Compound  Space group  Case  experimental value  Functional  Remark  Result
ordered Hf0.5Ti0.5RhAs  P-4m2  -  -  PET-OMAD-S (machine-learned potential)  -  V/N 17.3 Å^3/atom
SnGeSi4  I-4m2  -1.5% biaxial strain in the (001) plane  -  GFN1-xTB (tight binding)  -  strain energy per atom 3.474 meV per atom; average in-plane stress (σxx + σyy)/2 (tensile > 0) -1.582 GPa
ScAgTe2  P3m1  -  -  B3PW91  -  computed lowest direct band-gap energy E_dir 2.170 eV
NiAs-type TiAs  P63/mmc  -  -  r²SCAN  -  in-plane ρ0 × λ (⊥ c) 18.00 10⁻¹⁶ Ω m²; ρ0 × λ (∥ c) 9.088 10⁻¹⁶ Ω m²
orthorhombic perovskite lanthanum gallate  -  +1.5% (001) biaxial strain  -  r²SCAN  -  maximum first-shell Ga–neighbour separation r_max 2.010 Å; strain perpendicular to the (001) plane -1.177 %
CsNaSe  P4_2/mmc  -  -  r²SCAN  without LO-TO splitting  highest phonon wavenumber at q = 0 (without LO–TO splitting) 140 1/cm
LaGa2Al4  Cmmm  -  -  r2SCAN+SOC  -  enthalpy of formation -0.32 eV atom⁻¹
BaZnO2 (barium zincate)  P3_121  -2.4% axial strain in the [0001] direction  unstrained BaZnO2 (P3121): volume 17.00 Å³/atom (diffraction)  r²SCAN  -  V/N 16.6 Å^3/atom
ZnPtPd2  P4/mmm  -  -  optB88-vdW  -  near-Fermi-level density of states (DOS, window half-width ≈ 0.2 eV) 0.983 states/eV per atom
In3Al2P4N  Imm2  -  -  DSH+SOC  -  computed energy band gap 1.48 eV
ScAsS3Se  P1  -  -  DFT-LDA  -  V/N 22.5 Å^3/atom
WTaMo4  Cmmm  -  -  r2SCAN+SOC  -  enthalpy of formation -0.10 eV atom⁻¹
Sr2As2O2Se3  C2/m  -  -  DD-r2SCANH+SOC  -  computed energy band gap 1.44 eV
Hf2ZrRh  P4/mmm  -1.6% uniaxial strain along [110]  -  HSE  without LO-TO splitting  highest phonon wavenumber at q = 0 (without LO–TO splitting) 184 1/cm
LiHfIrGe  F-43m  -  -  GGA-PBEsol  -  bulk elastic modulus 166 GPa
MgAg2SiS4  I-42m  -  -  GGA-PBEsol  -  bulk elastic modulus 68 GPa
Pt2Cu2AsPS4  Cm  at 12 GPa  -  vdW-DF3-opt1  -  computed energy band gap 0.00 eV
ordered ZnS0.5Se0.25Te0.25  Pm  +1.6% axial strain in the [100] direction  -  GGA-PBEsol  doubtful  average electronic part of the relative permittivity 7.171; mean long-wavelength refractive index 2.678
ordered CdSnAs0.5PSb0.5  C2  -  -  r²SCAN  without LO-TO splitting  highest phonon wavenumber at q = 0 (without LO–TO splitting) 313 1/cm
HfSn3SSe7  P3m1  +1.2% (0001) biaxial strain  -  rVV10  -  strain energy per atom 2.548 meV per atom; average in-plane stress (σxx + σyy)/2 (tensile > 0) 1.265 GPa
delafossite PdCoO2  R-3m  -1.6% biaxial strain in the (10-10) plane  -  OFR2  -  near-Fermi-level density of states (DOS, window half-width ≈ 0.2 eV) 0.131 states/eV per atom
ordered Hg0.5Cd0.5S0.75Se0.25  P3m1  -  -  HSE  -  computed energy band gap 0.91 eV
V3C4  Immm  -  -  GGA-PBEsol  -  near-Fermi-level density of states (DOS, window half-width ≈ 0.2 eV) 0.708 states/eV per atom
MgBeSbH  P3m1  -  -  HSE  -  minimum optical phonon frequency ω_min at the Γ point (imaginary modes negative) 68.35 1/cm
TiGeSi  Fdd2  -  -  GGA-PBEsol  -  V/N 14.6 Å^3/atom
TiIrRhPt  Pmmm  -1.5% uniaxial strain along [100]  -  GGA-PBEsol  -  near-Fermi-level density of states (DOS, window half-width ≈ 0.2 eV) 0.466 states/eV per atom; avg. Fermi velocity vF 5.516 10⁵ m/s; strain energy per atom 3.108 meV per atom; longitudinal stress in uniaxial tension (+) or compression (−) -4.763 GPa
Ca4BiSeSI  I-4m2  -  -  GGA-PBEsol  doubtful  average electronic part of the relative permittivity 7.557; mean long-wavelength refractive index 2.749
GaAl3N2Sb2  P3m1  -  -  optB88-vdW  -  computed energy band gap 0.00 eV
ScPdSi  P-6m2  -  -  r²SCAN  -  a-axis lattice constant 4.244 Å; c lattice constant 6.373 Å; ρ_calc 5.996 g/cm3; ⟨dNN⟩ 2.594 Å
CuAu-type NiPt  -  -  -  PBEsol+DMFT  -  largest long-lived d-shell local moment in the paramagnetic state 0.328 μ_B; largest instantaneous d-shell magnetic moment 1.067 μ_B; quasiparticle mass enhancement factor m*/mb 1.643
ZnMn3Te4  R3m  -  -  optPBE-vdW  not the ground state  largest single-site spin moment (m_max) 4.319 μ_B
Si2S3O  C2  -  -  rVV10  -  computed energy band gap 3.34 eV